Computed values

According to vdW-DF3-opt2, the (10-10) surface of ZnPbF6 (space group R-3) (4.6 Å film) has an ionization potential of 8.77 eV.
At the r²SCAN level, Y substituting for Sr (12-fold site) in Sr2Ta2O7 (space group Cmcm) (1 in 8) shows a substitution energy of 0.81 eV.
At the PBEsol level, SnY2C (space group P63/mmc) shows a volume of 21.8 Å³/atom.
At the r2SCAN+rVV10 level, a neutral missing Co atom (v_Co) (next to 4 Co, 2 Fe and 6 Ni) in Ni3Co3Fe4 (space group Pm) (relative to the pure elements, supercell of 40 atoms) (remark: doubtful: it includes the strain energy of another functional's geometry) shows a formation energy of 1.25 eV.
According to r2SCAN+SOC, ZnAuPdMg(110) surface (space group F-43m) (film thickness 13.3 Å) has a work function of 4.37 eV.
At the r²SCAN level, Sn2Co2Ca(100) surface (space group I4/mmm) (film thickness 4.2 Å) shows a surface energy of 0.80 J/m2.
At the r²SCAN level, YScPt (space group P-62m) shows a volume of 22.6 Å³/atom.
Measurements on PdBa2O3 (Immm) find a volume of 17.39 Å³/atom (diffraction). At the r²SCAN level, PdBa2O3 (space group Immm) shows a volume of 17.5 Å³/atom.
At the HSE06 level, La4PSe3 (space group I4/mmm) shows an elastic constant C33 of 178.3 GPa, an elastic constant C44 of 25.73 GPa, a Poisson's ratio (Hill average) of 0.267, a longitudinal speed of sound in a polycrystal of 4.624 km/s, a transverse speed of sound in a polycrystal of 2.608 km/s and an elastic Debye temperature of 284.8 K.
At the SevenNet-l3i5 (machine-learned potential) level, Cs2AlHF4 (space group P4/mmm) shows an elastic constant C44 of 12.37 GPa, a highest zone-centre vibration of the computed cell of 1053 cm⁻¹, an energy of mixing from Cs2AlF5 and Cs2AlH5 in the P4/mmm structure of 13.28 meV/atom, a Poisson's ratio (Hill average) of 0.249, a longitudinal speed of sound in a polycrystal of 3.370 km/s and a transverse speed of sound in a polycrystal of 1.949 km/s.
According to rVV10, a Sb dopant on an Al site (Sb_Al) in Al2Ru (space group I4/mmm) (1/32 substitution) (remark: doubtful: it includes the strain energy of another functional's geometry) has a substitution energy of 2.35 eV.
At the N12 level, an Ir dopant on a Co site (Ir_Co) in Ni3CoGe2Si2 (space group Amm2) (1/4 substitution) shows a density of states within about 0.4 eV of the Fermi level of 0.254 states/eV per atom.